Formula & Space group & Case & Functional & Atomic volume [A^3/atom] & measured \\
\hline
Ag1 Cu1 P1 & F$\bar{4}$3m, #216 & - & DFT-r2SCAN & 16.1 & - \\
delafossite InCuO$_2$ & - & - & DFT-r2SCAN & 13.8 & volume 13.60 Å³/atom (diffraction) \\
Sc3LiAl2 & P4/mmm & - & DFT-r2SCAN & 20.0 & - \\
NiAs-type NbS & - & +1% uniaxial strain along [1-100] & mBEEF & 15.3 & unstrained NbS (P63/mmc): volume 15.42 Å³/atom (diffraction) \\
Co1 La2 Ni1 Se6 & R$\bar{3}$, #148 & - & HISS+SOC & 21.7 & - \\
InAl3P2SbAs & Amm2 & at 3 GPa & DFT-PBEsol & 23.3 & - \\
rhombohedral graphite (C) & - & -0.8% biaxial strain in the (0001) plane & r2SCAN+rVV10 & 8.6 & unstrained C (R-3m): volume 8.74 Å³/atom (diffraction) \\
Be2PbZnTe4 & P3m1 & - & DFT-HSE06 & 28.9 & - \\